Simulation summary

Task: estimate the HSE12+SOC result for the copper niobium antimonide CuNb2Sb3 (P-4m2, tetragonal).
Answer: theoretical E_gap 0.00 eV

Q: What does DFT-r2SCAN give for BaAg2SiTe3Se (Cmm2, orthorhombic)?
A: The formation energy per atom is -0.70 eV atom⁻¹.

Q: What does DFT-r2SCAN give for ilmenite cadmium metastannate (uniaxial strain ε = +1.2% along [1-100])?
A: The strain energy E_s is 1.028 meV per atom and the uniaxial stress (+ tensile, − compressive) is 2.109 GPa.

As measured, unstrained SrZrO3 (Pnma) has a volume of 13.79 Å³/atom (diffraction).
Q: What does DFT-PBEsol give for orthorhombic perovskite strontium zirconium oxide (Pnma, orthorhombic) (uniaxial strain ε = -1.2% along [100])?
A: The volume is 13.6 Å³ per atom.

Task: estimate the DFT-r2SCAN result for intermetallic RhPtNiGa (F-43m, cubic) (ε_biax = +2.25% in the (110) plane, all other strains zero).
Answer: net spin moment 0.32 μB/atom

Measurements on unstrained CuInSe2 (chalcopyrite, I-42d) find a band gap of 1.0 eV (298 K).
Q: What does DFT-HSE06 give for chalcopyrite CuInSe2 (I-42d) (+1.8% shear strain between [001] and [100])?
A: The theoretical E_gap is 0.74 eV.

Q: What does PET-OMat-S (machine-learned potential) give for intermetallic Mo3Ru4Ti (I4/mmm, tetragonal)?
A: The bulk modulus is 243 GPa.

Experimentally, C26H10N4S4 (P-1) has a = 7.523, b = 7.887, c = 9.25 Å (single crystal, single-crystal X-ray diffraction, on the paper's own axes).
Q: What does r2SCAN+D3(BJ) give for C26H10N4S4 (P-1, triclinic)?
A: The cell parameter a is 7.481 Å, the lattice constant b is 7.790 Å, the lattice parameter c is 9.193 Å, the mass density is 1.643 g cm⁻³ and the ⟨d_NN⟩ is 1.239 Å.

Task: estimate the DFT-PBEsol result for InAsS2 (R-3m, rhombohedral).
Answer: volume 22.8 Å³ per atom

Q: What does DFT-PBEsol give for intermetallic CrCu5 (Cm, monoclinic)?
A: The volume is 11.7 Å³ per atom.

Q: What does AM05 give for intermetallic Fe5PtNi2 (I4/mmm, tetragonal) (remark: doubtful: it includes the strain energy of another functional's geometry)?
A: The formation energy per atom is -0.04 eV atom⁻¹.

Task: estimate the SevenNet-0 (machine-learned potential) result for the yttrium cobalt gallium sulfide Y3CoGaS7 (P63, hexagonal) (remark: without LO-TO splitting).
Answer: highest Γ-point phonon frequency 362 cm^-1

Task: estimate the DFT-r2SCAN result for ordered Zn0.5Hg0.5S0.5Se0.5 (P3m1, trigonal) (ε_biax = -1.5% in the (10-10) plane).
Answer: theoretical minimum direct band gap 0.726 eV

Task: estimate the DFT (LDA) result for intermetallic Hf3VCo4 (P4/mmm, tetragonal) (remark: doubtful).
Answer: bulk modulus 204 GPa

Q: What does HSE12 give for intermetallic CaAu2Sn7 (I4/mmm, tetragonal)?
A: The volume is 26.2 Å³ per atom.

In the lab, unstrained NpBr3 (P63/m) shows a volume of 29.73 Å³/atom (diffraction).
Q: What does DFT-r2SCAN give for neptunium(III) bromide (P63/m, hexagonal) (ε_biax = +2.4% in the (0001) plane)?
A: The volume is 31.1 Å³ per atom.

Task: estimate the DFT-PBEsol result for Cs2CdClI3 (Immm, orthorhombic).
Answer: volume 42.1 Å³ per atom

Q: What does TASK give for ScCr2Si2 (I4/mmm) (on the lattice of SmCr2Si2)?
A: The DOS near E_F (about ±0.2 eV) is 0.405 states/eV per atom and the maximum spin magnetic moment on a single atom is 3.356 μ_B.

Task: estimate the TASK result for intermetallic VMo4Sn (Cmmm, orthorhombic).
Answer: DOS near E_F (about ±0.2 eV) 0.880 states/eV per atom

Task: estimate the r2SCAN+rVV10 result for intermetallic Y4CuAuZn2 (Pmm2, orthorhombic) (remark: doubtful: it includes the strain energy of another functional's geometry).
Answer: formation energy per atom -0.50 eV atom⁻¹

Task: estimate the PBEsol+DMFT result for intermetallic V3W5 (Im-3m, cubic).
Answer: largest paramagnetic-state d-shell local moment at long times 0.101 μ_B, maximum equal-time d-shell moment 1.781 μ_B and mass enhancement m*/m 1.091

Task: estimate the DFT-r2SCAN result for AgRu2Al3In (Amm2) (+3.6% biaxial strain in the (001) plane).
Answer: DOS near E_F (about ±0.4 eV) 0.399 states/eV per atom, strain energy E_s 22.16 meV per atom and average in-plane stress (tensile positive) 6.468 GPa

Q: What does DFT-PBEsol give for ordered TaW0.8Mo0.2 (P4/mmm, tetragonal) (uniaxial strain ε = +3% along [110])?
A: The volume is 16.6 Å³ per atom.

Q: What does DFT-r2SCAN give for the gold manganese oxide AuMnO2 (R-3m, rhombohedral) (lattice parameters set to AuCoO2 values)?
A: The ⟨d_NN⟩ is 1.972 Å and the average nearest-neighbor distance at the 6-coordinate Mn site is 1.956 Å.